Calculated properties

Calculations on LiGePSe in R3m, No. 160 with PET-OMat-S (machine-learned potential) yield a mean atomic volume of 22 A^3/atom.
With SevenNet-l3i5 (machine-learned potential), we obtain for Al4NAs3 in Amm2, No. 38 ((001) in-plane biaxial strain of +1.5%) a mean atomic volume of 20 A^3/atom.
With PBEsol0, we obtain for magnesium gold selenide (MgAu2Se4) in I41/a, No. 88 a mean atomic volume of 21 A^3/atom.
Calculations on rocksalt CaTe in Fm-3m, No. 225 with PBEsol yield a mean atomic volume of 31 A^3/atom. Experimentally, CaTe (Fm-3m) has a volume of 31.93 Å³/atom (diffraction).
Calculations on intermetallic RhAl5 in I4/mcm, No. 140 with PBEsol yield a mean atomic volume of 16 A^3/atom.
Calculations on Ti2CoPtNi2Zn2 in C222, No. 21 with r²SCAN yield a mean atomic volume of 13 A^3/atom.
With r²SCAN, we obtain for YZr2Rh2Pt in I4/mmm a mean atomic volume of 19 A^3/atom.
Calculations on Sc2AlF9 in P-3m1 (-2.4% biaxial strain in the (0001) plane) with r²SCAN+D3(BJ)-ATM yield a mean atomic volume of 14 A^3/atom.
Calculations on BeZnTeSe in P1, No. 1 with r²SCAN yield a mean atomic volume of 23 A^3/atom.
Calculations on yttrium indium zirconium telluride (Y3In3ZrTe8) in R-3m, No. 166 with rMS-RPBEl yield a mean atomic volume of 35 A^3/atom.
With PBEsol, we obtain for GaAl2B2N5 in R3m, No. 160 ((0001) in-plane biaxial strain of -1.5%) a mean atomic volume of 9 A^3/atom.
With MS2, we obtain for NaGeP in R3m, No. 160 a mean atomic volume of 22 A^3/atom.
Calculations on iridium oxide (IrO2) in P42/mnm, No. 136 with LDA yield a mean atomic volume of 10 A^3/atom. In the lab, IrO2 (P42/mnm) shows a volume of 10.68 Å³/atom (diffraction).
Calculations on BaSr3Co2Pd2N2 in Fmmm, No. 69 ((010) in-plane biaxial strain of +1%) with HSE06 yield a mean atomic volume of 21 A^3/atom.
Calculations on intermetallic Ti5Pd in Cmmm, No. 65 (uniaxial strain ε = +3% along [100]) with MACE-MPA-0 (machine-learned potential) yield a mean atomic volume of 17 A^3/atom.
Calculations on VClBr3 in Pmn21, No. 31 (at p = 3 GPa) with rVV10 yield a mean atomic volume of 27 A^3/atom.
With r²SCAN, we obtain for ScBiSbInO6 in R3 (at 2 GPa) a mean atomic volume of 14 A^3/atom.
Calculations on scandium nitride (Sc2N) in P63mc, No. 186 ((11-20) in-plane biaxial strain of +1.2%) with OFR2 yield a mean atomic volume of 16 A^3/atom.
With r²SCAN, we obtain for MgCd6Se5Te2 in R3m, No. 160 a mean atomic volume of 30 A^3/atom.
With HSE06, we obtain for rocksalt TiC in Fm-3m, No. 225 a mean atomic volume of 10 A^3/atom. In experiments on it, the volume is 10.13 Å³/atom (diffraction).
With HSE06, we obtain for AgLi2PS4 in I-42m, No. 121 a mean atomic volume of 20 A^3/atom.
Calculations on Ag2ZnSnS4 in I-4 (at 2 GPa) with PET-OMAD-S (machine-learned potential) yield a mean atomic volume of 22 A^3/atom.
With HSE06, we obtain for BaCO3 in R3m, No. 160 ((0001) in-plane biaxial strain of +1%) a mean atomic volume of 15 A^3/atom. In experiments on unstrained BaCO3 (Pnma), the volume is 15.22 Å³/atom (diffraction).
Calculations on lanthanum yttrium copper sulfide (LaYCu2S4) in P-3m1, No. 164 ((11-20) in-plane biaxial strain of +0.75%) with PBEsol yield a mean atomic volume of 27 A^3/atom.